DFT results

At the HSE06 level, monoclinic Cu3ScS3 (C2/m, no. 12) shows a calculated direct gap Eg^dir of 1.53 eV. In the lab, Cu3ScS3 (trigonal, P-3) shows a band gap of 1.86 eV (thermal gap from conductivity).
According to r2SCAN, EuOs4Al2Si2 (I4/mmm) has a magnetic moment of 0.64 μB/atom.
According to r2SCAN+rVV10, orthorhombic ScO(NH2) (Pmmn, no. 59) has a magnetic moment of 0.00 μB/atom.
At the r2SCAN level, cubic MnNiP (F-43m, no. 216) shows a formation energy of -0.48 eV atom⁻¹.
At the PBE level, rhombohedral Cs3LuCl6 (R-3c, no. 167) shows a magnetic moment of 0.00 μB/atom.
At the r2SCAN level, cubic Cs2TlAgF6 (Fm-3m, no. 225) shows a formation energy of -2.32 eV atom⁻¹.
At the PBEsol level, BaRh3O6 (Cmcm) shows an αK_T (PBEsol, 300 K) of 1.72 MPa/K.
According to r2SCAN, monoclinic NaMnF4 (C2/m, no. 12) has a cell volume per atom of 12.9 Å³/atom. When NaMnF4 (P21/c) is measured, the volume is 12.81 Å³/atom (diffraction).
At the QSGW with the vertex level, trigonal Zr2N2Se (P-3m1, no. 164) shows an Eg (QSGW with vertex corrections) of 1.48 eV and a lowest direct QP bandgap (QSGW incl. vertex correction) of 2.72 eV.
According to r2SCAN+U+rVV10, Mn3Br8 (C2/m) has a cell volume per atom of 27.3 Å³/atom.
According to PBE, HfZrNi (P4/mbm) has a ρ of 9.97 g/cc, an energy above the convex hull of competing phases of 4 meV atom⁻¹, a cohesion energy of 6.12 eV atom⁻¹ and an electronic DOS g(EF) of 1.08 per eV per atom.
According to r2SCAN+rVV10, tetragonal BiTh2O5I (P4/nmm, no. 129) has a ρ of 9.09 g/cc and a cohesion energy of 6.62 eV atom⁻¹.